Computed values

PBEsol predicts that B3BeCo3Ni in Pmn2_1 has a density of 7.40 g/cm³ and a states at Fermi level of 0.08 per eV per atom.

r²SCAN predicts that IPdTe in P4_2/mmc has a density of 6.56 g/cm³, an energy above competing phases of -30 meV/atom, a cohesive energy of 2.90 eV/atom and a states at Fermi level of 0.27 per eV per atom.

r²SCAN predicts that Cs2PtTe2 in Immm has an energy of formation of -0.99 eV/atom.

r²SCAN gives Br2In in I4_1/a a calculated band gap of 2.46 eV.

r2SCAN+rVV10 predicts that Na3Cu2SiP3 in C2/m has an energy of formation of -0.40 eV/atom.

r²SCAN predicts that Ge4LiMg2Mn5 in P4mm has a volume of 16.9 Å³/atom.

r²SCAN gives C14 Laves phase GdOs2 an energy of formation of -0.25 eV/atom.

r²SCAN predicts that AuBi2Nd3Tm3 in P-62m (remark: 4f moments left out) has a net moment of 0.55 μB/atom.

the learned potential PET-OMATPES, at its own relaxed structure and not DFT's predicts that Co2Li2O11P3 in P1 has a volume in a learned potential, at its own relaxed structure of 11.12 Å³ per atom, a formation energy in a learned potential, at its own relaxed structures of -2.130 eV per atom and an energy above rivals in a learned potential, at its own relaxed structures of 39 meV per atom.

r2SCAN+U gives F6KLi2Mn in P-1 (remark: the magnetic order is undecided) a largest atomic moment of 4.22 μB, a magnetisation of 0.38 T and a lead of parallel spins over the best other order of 0.0 meV per magnetic atom.

r²SCAN gives SeOF2 in Ama2 a density of 3.26 g/cm³, an energy above competing phases of 28 meV/atom and a cohesive energy of 3.19 eV/atom.

PBE gives Li4TeO5 in P-1 a volume of 9.6 Å³/atom. Experiment gives it a volume of 9.12 Å³/atom (diffraction).

r²SCAN predicts that BeN2Zr in P3m1 has a density of 5.00 g/cm³ and a cohesive energy of 6.14 eV/atom.

r²SCAN gives H8MgTc in P-1 an energy of formation of -0.10 eV/atom.

r²SCAN predicts that BaHMgN in R-3m has an energy of formation of -0.60 eV/atom.

r²SCAN predicts that Sm4Fe3PdO12 in P-1 (remark: 4f moments left out) has a net moment of 0.05 μB/atom.